Computed values

Calculations on Ru3NiSi8 (No. 221) with DFT (PBE) yield an average DOS within approximately ±0.4 eV of the Fermi level of 0.494 states/eV per atom. With DFT-LDA, we obtain for SnO2 (No. 180) a theoretical lowest direct bandgap of 1.729 eV. When SnO2 (P42/mnm) is measured, the band gap is 3.6 eV (300 K, optical). With LDA (VWN), we obtain for BiSbTe3 (No. 160) (remark: doubtful: the gap is so narrow that the bands may be crossed or inverted) a theoretical lowest direct bandgap of 0.042 eV. Calculations on ordered Hf0.5Zr0.5O2 (No. 7) (+1.5% isotropic strain within the (010) plane) with MACE-MPA-0 (machine-learned potential) yield an energy relative to the unstrained structure of 7.069 meV/atom and a mean in-plane stress (negative in compression) of 6.506 GPa. Calculations on ordered Hf0.25Ti0.75Si0.75Ge0.25 (No. 6) with PET-OMat-S (machine-learned potential) yield a formation energy of -0.72 eV per atom. With r²SCAN+rVV10, we obtain for FePSe3 (R-3) (at 6 GPa) (remark: doubtful) an average DOS within approximately ±0.2 eV of the Fermi level of 0.327 states/eV per atom. Calculations on AlGa4TaTi4 (No. 12) (-1% axial strain in the [001] direction) with DFT (PBE) yield an average volume per atom of 16.0 A^3/atom. With DFT (PBE), we obtain for NbScO4 (No. 115) (under 10 GPa) a volume change of -5.287 %.